Computed values

PBE run on rhombohedral AlBAs2(11-20) surface (space group R3m, rhombohedral), 5.6-Å-thick slab finished: electron work function = 5.0 eV
PBEsol run on fcc Ir(110) surface, 8.2-Å-thick slab finished: electron work function = 5.1 eV; vs experimental value: work function = 5.42 eV (single crystal, (110) face, recommended value from a review of measurements)
r2SCAN run on hexagonal Li2Pt(11-20) surface (space group P6/mmm, hexagonal), 8.3-Å-thick slab finished: electron work function = 3.4 eV
LDA run on tetragonal ordered Sc0.5In0.5N(001) surface (space group I4_1/amd, tetragonal), 4.5-Å-thick slab (remark: doubtful) finished: electron work function = 4.1 eV
PBE run on orthorhombic WTaSi4(100) surface (space group Cmmm, orthorhombic), 6.9-Å-thick slab finished: electron work function = 4.2 eV
PBE run on orthorhombic HfPdSi(001) surface (space group Pnma, orthorhombic), 3.8-Å-thick slab finished: electron work function = 3.6 eV
r2SCAN run on orthorhombic RuVO4(010) surface (space group Cmmm, orthorhombic), 13.1-Å-thick slab finished: electron work function = 6.3 eV
optB88-vdW run on rock-salt TaC (space group Fm-3m), (001) surface, 9.0 Å film finished: electron work function = 3.8 eV; vs experimental value: work function = 4.3 eV ((001) face, experiment quoted from Aizawa)
LDA run on lautite (CuAsS) (space group Pnma), (010) surface, 7.5 Å film finished: electron work function = 5.3 eV
BLYP run on MnFe6 (space group C2/m), (100) surface, 4.4 Å film finished: electron work function = 3.6 eV
PBE run on tetragonal TiNbN2(001) surface (space group I4_1/amd, tetragonal), 8.6-Å-thick slab finished: electron work function = 2.7 eV
PBE run on tetragonal NbRu2Al(110) surface (space group P4/mmm, tetragonal), 8.8-Å-thick slab finished: electron work function = 4.6 eV
PBEsol run on Th2Cu, (101) film, about 9 Å thick, with Zn for the outermost Cu finished: electron work function = 3.4 eV
vdW-DF-C09 run on hexagonal HfMoN2(11-20) surface (space group P-6m2, hexagonal), 7.4-Å-thick slab finished: electron work function = 3.8 eV
WC run on CdI2-type PdTe2(10-10) surface, 17.7-Å-thick slab finished: electron work function = 4.7 eV
r2SCAN+rVV10 run on epsilon-Ti2N(001) surface (space group P4_2/mnm, tetragonal), 7.5-Å-thick slab finished: electron work function = 3.3 eV
PBEsol run on trigonal WMo2(0001) surface (space group P-3m1, trigonal), 10.9-Å-thick slab finished: electron work function = 4.1 eV
PBEsol run on YPtCd (space group I4mm), (110) surface, 12.9 Å film finished: electron work function = 3.9 eV
PBE run on FeNiB2, film with its surfaces parallel to the (010) planes, ~7 Å thick, indexed on the ordered crystal's axes finished: electron work function = 4.5 eV
PBE run on CrP, film with its surfaces parallel to the (100) planes, slab thickness of about 8 Å finished: electron work function = 4.9 eV
vdW-DF run on In3AlGa2S3Se3, As substituting for Se in a sheet, 1 in 9 (remark: doubtful) finished: electron work function = 5.2 eV
PBEsol run on tetragonal Co2ZrSi2(100) surface (space group I4/mmm, tetragonal), 5.6-Å-thick slab finished: electron work function = 4.6 eV
PBE+D3(BJ) run on trigonal TiS2 (space group P-3m1, trigonal), 2D form, 3-layer-thick film finished: electron work function = 5.8 eV
LDA run on NiGe, (100) film, about 8 Å thick finished: electron work function = 4.9 eV
PBE run on PtNiGe2 (space group Pmc21), (010) surface, 12.1 Å film finished: electron work function = 4.7 eV
PBE run on hcp Pb (space group P63/mmc), (0001) surface, 8.7 Å film finished: electron work function = 4.1 eV; vs experimental value: Pb (phase not stated): work function = 4.25 eV (measured in UHV)
PBE run on orthorhombic ordered Hf0.5Ti0.5Si(010) surface (space group Pmn2_1, orthorhombic), 6.6-Å-thick slab finished: electron work function = 2.9 eV
PBE run on MoReS4, 2D form finished: electron work function = 4.5 eV
RPBE run on CaF2-type NiSi2(111) surface, 15.6-Å-thick slab finished: electron work function = 4.4 eV; vs experimental value: NiSi2 (Fm-3m): work function = 5.03 eV
r2SCAN run on ZrTi2O (space group Cmmm), (100) surface, 9.3 Å film finished: electron work function = 3.9 eV
LDA run on Co (space group Fm-3m), (110) surface, 7.5 Å film finished: electron work function = 4.8 eV; vs experimental value: Co (fcc, Fm-3m): work function = 5 eV
revPBE run on TiNbGe2Si2 (space group C2), (100) surface, 8.5 Å film finished: electron work function = 4.0 eV